Simulation summary

Compound & Space group & System & observed & Functional & Result \\
\hline
GdKAsP & P2$_1$2$_1$2$_1$ & - & - & PBE+U & length of lattice vector a 5.515 angstrom; lattice constant b 8.469 angstrom; cell length c 9.930 angstrom \\
NbSiC2 & P3m1 & -1.2% biaxial strain in the (11-20) plane & - & DFT-PBE & length of lattice vector a 3.197 angstrom; cell length c 10.89 angstrom; crystallographic density D$_x$ 4.946 g/cm3; average nearest-neighbor distance 1.960 angstrom; distance from niobium to the closest atom in its first coordination shell 2.019 angstrom; longest Nb–neighbour distance in the first coordination sphere 2.170 angstrom \\
Zn$_2$Co$_3$ & R$\bar{3}$m & NSP calculation & - & DFT-PBE & length of lattice vector a 2.562 angstrom; cell length c 30.57 angstrom; crystallographic density D$_x$ 8.819 g/cm3; average nearest-neighbor distance 2.476 angstrom \\
CuGaO$_2$ (copper(I) gallium oxide) & Cmc2$_1$ & - & CuGaO2 (R-3m): density = 6.034 g/cm³ (X-ray) & rev-vdW-DF2 & length of lattice vector a 3.201 angstrom; lattice constant b 5.859 angstrom; cell length c 9.996 angstrom; crystallographic density D$_x$ 5.855 g/cm3; average nearest-neighbor distance 1.888 angstrom; distance from gallium to the closest atom in its first coordination shell 1.837 angstrom \\
AgCo & R$\bar{3}$m & +2.25% [0001] uniaxial strain & - & DFT-PBEsol & length of lattice vector a 2.658 angstrom; cell length c 13.62 angstrom; crystallographic density D$_x$ 9.972 g/cm3; average nearest-neighbor distance 2.658 angstrom; distance from silver to the closest atom in its first coordination shell 2.658 angstrom; longest Ag–neighbour distance in the first coordination sphere 2.740 angstrom \\
NiCo$_2$Si$_6$ & I4/mmm & (001) in-plane biaxial strain of -2% & - & DFT-PBEsol & length of lattice vector a 3.691 angstrom; cell length c 16.39 angstrom; crystallographic density D$_x$ 5.133 g/cm3; average nearest-neighbor distance 2.282 angstrom; distance from nickel to the closest atom in its first coordination shell 2.317 angstrom; longest Ni–neighbour distance in the first coordination sphere 2.317 angstrom \\
ZnTa$_2$O$_6$ (zinc tantalate) & P4$_2$/mnm & -1.6% [110] uniaxial strain & - & DFT-PBE & length of lattice vector a 4.759 angstrom; cell length c 9.323 angstrom; crystallographic density D$_x$ 8.230 g/cm3; average nearest-neighbor distance 2.006 angstrom; distance from oxygen to the closest atom in its first coordination shell 1.984 angstrom; longest O–neighbour distance in the first coordination sphere 2.175 angstrom \\
CdZnTe2 & P3m1 & +0.8% biaxial strain in the (0001) plane & - & DFT-PBEsol & length of lattice vector a 4.444 angstrom; cell length c 14.54 angstrom; crystallographic density D$_x$ 5.782 g/cm3; average nearest-neighbor distance 2.693 angstrom; distance from zinc to the closest atom in its first coordination shell 2.630 angstrom; longest Zn–neighbour distance in the first coordination sphere 2.688 angstrom \\
GaInS$_2$ & P$\bar{6}$m2 & (0001) in-plane biaxial strain of +2.25% & - & PBE+D3(BJ) & length of lattice vector a 3.817 angstrom; cell length c 15.60 angstrom; crystallographic density D$_x$ 4.195 g/cm3; average nearest-neighbor distance 2.466 angstrom; distance from gallium to the closest atom in its first coordination shell 2.416 angstrom; longest Ga–neighbour distance in the first coordination sphere 2.462 angstrom \\
Ge$_2$SbAuTe$_5$ & P3m1 & (0001) in-plane biaxial strain of -1% & - & DFT-PBE & length of lattice vector a 4.208 angstrom; cell length c 16.38 angstrom; crystallographic density D$_x$ 7.283 g/cm3; average nearest-neighbor distance 2.942 angstrom; distance from gold to the closest atom in its first coordination shell 2.805 angstrom; longest Au–neighbour distance in the first coordination sphere 2.974 angstrom \\
Ba2BiTaO6 & Pmm2 & +4.5% biaxial strain in the (001) plane & - & DFT-PBE & length of lattice vector a 4.262 angstrom; lattice constant b 8.403 angstrom; cell length c 5.108 angstrom; crystallographic density D$_x$ 6.904 g/cm3; average nearest-neighbor distance 2.145 angstrom; distance from bismuth to the closest atom in its first coordination shell 2.170 angstrom \\
Ni (nickel) & - & NSP calculation & Ni (Fm-3m): a = 3.524 Å (powder, standard reference value, from (222) reflection, X-ray diffraction); Ni (fcc, Fm-3m): density = 8.91 g/cm³ (298 K) & DFT-PBEsol & length of lattice vector a 3.456 angstrom; crystallographic density D$_x$ 9.448 g/cm3; average nearest-neighbor distance 2.443 angstrom \\
Ta$_2$HfV$_2$C$_5$ & Immm & (010) in-plane biaxial strain of +0.8% & - & DFT (r2SCAN) & length of lattice vector a 3.130 angstrom; lattice constant b 4.395 angstrom; cell length c 15.57 angstrom; crystallographic density D$_x$ 10.89 g/cm3; average nearest-neighbor distance 2.157 angstrom; distance from tantalum to the closest atom in its first coordination shell 2.178 angstrom \\
Li4H4SeSO10 & P1, No. 1 & -0.5% strain applied along the [100] axis & - & DFT-PBEsol & length of lattice vector a 4.829 angstrom; lattice constant b 5.546 angstrom; cell length c 8.322 angstrom; crystallographic density D$_x$ 2.357 g/cm3; average nearest-neighbor distance 1.470 angstrom; distance from lithium to the closest atom in its first coordination shell 1.916 angstrom \\
ScFe4Al8 & I4/mmm & - & a = 8.602, c = 4.998 Å & DFT-PBE & length of lattice vector a 8.600 angstrom; cell length c 5.000 angstrom \\
TiLa$_2$PbO$_6$ & R$\bar{3}$ & - & - & DFT-PBE & length of lattice vector a 6.129 angstrom; cell length c 14.19 angstrom; crystallographic density D$_x$ 6.786 g/cm3; average nearest-neighbor distance 2.125 angstrom; distance from lanthanum to the closest atom in its first coordination shell 2.372 angstrom; longest La–neighbour distance in the first coordination sphere 2.581 angstrom \\
β-AgI & P63mc & - & a = 4.592, c = 7.51 Å (wurtzite), density = 5.683 g/cm³ (α (hexagonal), 303 K) & DFT-PBEsol & length of lattice vector a 4.559 angstrom; cell length c 7.449 angstrom; crystallographic density D$_x$ 5.815 g/cm3; average nearest-neighbor distance 2.792 angstrom; minimum pair distance r$_{min}$ around Ag sites 2.792 angstrom \\
cubic titanium monocarbide & - & - & a = 4.324 Å (X-ray diffraction), density = 4.9 g/cm³ (cubic) & DFT-PBE & length of lattice vector a 4.333 angstrom; crystallographic density D$_x$ 4.888 g/cm3; average nearest-neighbor distance 2.167 angstrom; minimum pair distance r$_{min}$ around Ti sites 2.167 angstrom \\
PdCo & P3m1 & ferromagnetic order & - & DFT-PBE & length of lattice vector a 2.683 angstrom; cell length c 17.20 angstrom; crystallographic density D$_x$ 10.25 g/cm3; average nearest-neighbor distance 2.574 angstrom \\
NbMoN2 & P-6m2 & at 10 GPa & - & DFT-PBEsol & length of lattice vector a 2.865 angstrom; cell length c 11.15 angstrom; crystallographic density D$_x$ 9.086 g/cm3; average nearest-neighbor distance 2.156 angstrom; distance from nitrogen to the closest atom in its first coordination shell 2.139 angstrom; longest N–neighbour distance in the first coordination sphere 2.189 angstrom \\
Zr$_2$AlAgO$_6$ & Pmm2 & P = 5 GPa & - & DFT-PBEsol & length of lattice vector a 3.484 angstrom; lattice constant b 9.014 angstrom; cell length c 4.010 angstrom; crystallographic density D$_x$ 5.449 g/cm3; average nearest-neighbor distance 1.971 angstrom; average distance from the Ag site to its 8 nearest neighbors 2.558 angstrom \\
Hf7CN6 & R-3m & -1% biaxial strain in the (0001) plane & - & DFT (r2SCAN) & length of lattice vector a 3.171 angstrom; cell length c 55.37 angstrom; crystallographic density D$_x$ 13.90 g/cm3; average nearest-neighbor distance 2.247 angstrom; distance from hafnium to the closest atom in its first coordination shell 2.243 angstrom; longest Hf–neighbour distance in the first coordination sphere 2.297 angstrom \\
IrMn$_3$ & P6$_3$/mmc & - & IrMn3 (L12 (AuCu3 type), Pm-3m): density = 11070 kg/m³ & DFT-PBE & length of lattice vector a 5.167 angstrom; cell length c 4.041 angstrom; crystallographic density D$_x$ 12.69 g/cm3; average nearest-neighbor distance 2.460 angstrom; distance from manganese to the closest atom in its first coordination shell 2.425 angstrom; longest Mn–neighbour distance in the first coordination sphere 2.742 angstrom \\
SiCO4 & P21 & - & - & DFT (r2SCAN) & length of lattice vector a 4.357 angstrom; lattice constant b 7.451 angstrom; cell length c 4.481 angstrom; crystallographic density D$_x$ 2.718 g/cm3; average nearest-neighbor distance 1.413 angstrom; conventional unit cell angle β 119.0 deg \\